Calculated properties

AgGe in I4/mmm
functional: the RPA on formation and cohesion (on r2SCAN's orbitals)
RPA-calculated E_form: 0.54 eV/atom
E_coh (RPA): 2.77 eV/atom

monoclinic Cu1 N2 Ni1 Sr2 in P21/c
functional: r²SCAN
maximum local magnetic moment: 0.76 Bohr magnetons
μ0M: 0.11 T
spin polarization ratio at the Fermi energy (absolute value): 99 %
energy of the lowest non-ferromagnetic order relative to the ferromagnetic state: 6 meV per magnetic atom

Ca2NbO4 in Pbca
functional: r2SCANh
magnetic moment: 0.00 μB per atom

Gd3BiO3 in C2/m
functional: r²SCAN
K0: 98 GPa

CdS2O3·2H2O in P21/c, (101) surface
functional: r2SCAN+rVV10
E_surf: 0.33 J m⁻²

beta-cryolite (Na3AlF6) in Immm
functional: r²SCAN
atomic volume: 12.3 Å^3/atom
expt.: Na3AlF6 (P21/c): volume 11.72 Å³/atom (diffraction)

monoclinic As5 Te1 Y6 in C2/m
functional: r²SCAN
theoretical band-gap energy: 0.00 eV

tetragonal Mo3 Ta2 in I4/mmm
functional: r²SCAN
enthalpy of formation: -0.20 eV/atom

cubic Mn1 Pd7 in Fm-3m
functional: r²SCAN
atomic volume: 14.9 Å^3/atom

triclinic C2 Cl6 S7 in P-1
functional: r2SCAN+D4
atomic volume: 25.4 Å^3/atom
expt.: volume 25.15 Å³/atom (diffraction)

cubic Co1 Hf2 Tc1 in Fm-3m, (111) surface plane
functional: r²SCAN
E_surf: 2.63 J m⁻²

Cu3Au-type MnPd3
functional: r²SCAN
K0: 162 GPa

orthorhombic C4 Nb1 Ti3 in Cmmm, (201) surface plane
functional: r²SCAN
workfunction: 4.02 eV

cubic Ga1 Pt1 Ti6 in Pm-3, (110) surface plane
functional: r²SCAN
E_surf: 2.13 J m⁻²

G-phase Hf6Co7Al16
functional: r2SCAN+DMFT at 600 K with a fixed double counting
magnetic-ion share of the DMFT DOS at the gap edge where that share is smaller (0 if gapless or if a wide band sets the gap): 0.00 %

trigonal As2 Mg2 Zn1 in P3m1, (0001) surface plane
functional: r²SCAN
E_surf: 0.66 J m⁻²